Simulation summary

With DFT-r2SCAN, we obtain for NaGaGeSeS3 in P1 a cell volume per atom of 25.1 A^3/atom.
Calculations on monoclinic BaCa3Zn4Ge4 in C2/m with DFT-r2SCAN yield an a of 18.88 Å, a lattice constant b of 4.305 Å, a c of 7.449 Å, a crystallographic density Dx of 4.830 g/cm^3, an avg. NN distance rNN of 2.730 Å and an angle between the a and c axes of the conventional cell of 113.1 deg.
Calculations on monoclinic Sc4SnO8 in C2/m with DFT-r2SCAN yield a ΔEf of -3.28 eV atom⁻¹.
With r2SCANh, we obtain for tetragonal CuGa3P2S2 in P-4m2 a theoretical energy band gap of 1.71 eV.
With rigid-ion Morse (force field), we obtain for cubic calcium zirconate (CaZrO3) in Pm-3m (using the CaGeO3 cell parameters) a lowest optical phonon frequency at Γ (imaginary shown as negative) of -206.6 cm-1.
With PET-MAD-S 1.6 (machine-learned potential), we obtain for tetragonal Ti4Si3Pd in P4/mmm a bulk modulus B of 149 GPa.
Calculations on ZrCl4 in I-42m (at 4 GPa) with HSE06+D3 yield a cell volume per atom of 25.6 A^3/atom. In experiments on ZrCl4 (P2/c) at ambient pressure, the volume is 27.82 Å³/atom (diffraction).
With DFT-PBEsol, we obtain for tetragonal BaCaAg2Te2F2 in P4mm (2 GPa) a static dielectric constant κ of 15.2.
Calculations on hexagonal cobalt aluminide (CoAl) in P6/mmm with DFT-HSE06 yield a lowest optical phonon frequency at Γ (imaginary shown as negative) of 93.16 cm-1.
With MACE-MPA-0 (machine-learned potential), we obtain for tetragonal Cs3Ag2Cl2Br3 in I4/mmm a cell volume per atom of 39.4 A^3/atom.
Calculations on NiAs-type niobium monosulfide (uniaxial strain ∥ [1-100]: +1%) with DFT-r2SCAN yield an a of 3.319 Å, a c of 6.614 Å, a crystallographic density Dx of 6.624 g/cm^3, an avg. NN distance rNN of 2.525 Å, a shortest center-to-vertex distance in the S coordination polyhedron of 2.525 Å and a longest S bond length in the first coordination shell of 2.528 Å. Experiment gives unstrained NbS (NiAs type, P63/mmc) a = 3.32, c = 6.46 Å.
Calculations on orthorhombic Ta2AuZn in Cmm2 with DFT-r2SCAN yield a ΔEf of -0.09 eV atom⁻¹.
With DFT-PBEsol, we obtain for orthorhombic nickel monosilicide in Pnma (remark: doubtful) an electronic DOS in a window of about ±0.2 eV centered on the Fermi energy of 0.239 states/eV per atom.
Calculations on cubic Ta2WTi in Fm-3m with rMS-RPBEl yield an electronic DOS in a window of about ±0.2 eV centered on the Fermi energy of 1.441 states/eV per atom and a ⟨vF⟩ of 4.653 10⁵ m/s.
Calculations on monoclinic Sc4Se3STe2 in C2 with DFT-r2SCAN yield a cell volume per atom of 26.6 A^3/atom.
Calculations on Ba2Sr2Ti2Te7Se in P1 (at 4 GPa) with DFT-r2SCAN (remark: doubtful: it relaxed to a cell whose proportions differ from the given one's by over 8%; without LO-TO splitting) yield a highest-frequency Γ mode without LO–TO splitting of 355 cm-1.